Formula	Symmetry	System	experiment	Functional	Remark	Calculated E_g^dir [eV]
ordered Hf0.25Ti0.75O2	C222	biaxially strained by -3% in the (001) plane	-	GW (G0W0@PBEsol)	-	3.756
CuAu-ordered Ga2AsP	P-4m2	-	GaP0.5As0.5 (alloy, F-43m): smallest direct gap = 2.04 eV (polycrystal, 1e+17 carriers per cm³, 300 K, electroreflectance)	HSE06+D3(BJ)	-	2.010
rutile magnesium difluoride	P42/mnm	at p = 5 GPa	MgF2 (P42/mnm) at ambient pressure: band gap = 12.2 eV	r2SCAN meta-GGA	-	8.405
GeSc2S2Te2	I-4m2	on the lattice of GeAs2S2Te2	-	r2SCAN meta-GGA	-	0.869
NaNbO3 (sodium metaniobate)	R3m	[1-100]–[11-20] shear strain: +6.75%	unstrained NaNbO3 (Pbcm): smallest direct gap = 4.45 eV (295 K, spectroscopic ellipsometry)	DFT-LDA	doubtful: the cells may differ in a second way, such as a distortion that only some of them made, so their differences needn't come from the stated change	2.896
Al4PAs2Sb	Pmm2	+2.4% uniaxial strain along [100], other dimensions held	-	LDA (VWN)	-	0.822
La3YO6	P3m1	-	-	HSE06@PBE	-	5.933
cubic ZrO2	Fm-3m	-	ZrO2 (monoclinic, P21/c): smallest direct gap = 5.3 eV (electron energy loss spectroscopy)	MS2	-	4.115